First-principles data

In experiments on FeB (Pnma), the formation enthalpy is -0.369 eV/atom (powder, 298 K). When β-iron monoboride is calculated with RPBE, the formation energy from the elements is -0.34 eV/atom.
As measured, Si2ON2 (Cmc21) has a = 8.872, b = 5.492, c = 4.849 Å (diffraction, on the paper's own axes). When Si2ON2 (Cmc21) is calculated with LAK, the lattice constant a is 8.871 Å, the b is 5.502 Å and the c lattice constant is 4.864 Å.
We ran revTPSS on rhombohedral Sc3CrO6 (R-3, rhombohedral) and found that its formation energy from the elements is -3.23 eV/atom.
In experiments on Ag (Fm-3m), the shear modulus is 27 GPa (isotropic), the Young's modulus is 83 GPa (fcc), the Poisson's ratio is 0.38 (298 K), the C11 is 124 GPa (single crystal, 300 K) and the C12 is 93.4 GPa (fcc, 298 K). We ran r2SCAN+rVV10 on fcc elemental silver and found that its polycrystalline shear modulus G is 32.5 GPa, its Young's modulus (isotropic average) is 88.9 GPa, its ν (polycrystalline) is 0.369, its C11 is 136 GPa, its C12 is 102 GPa and its C13 is 102 GPa.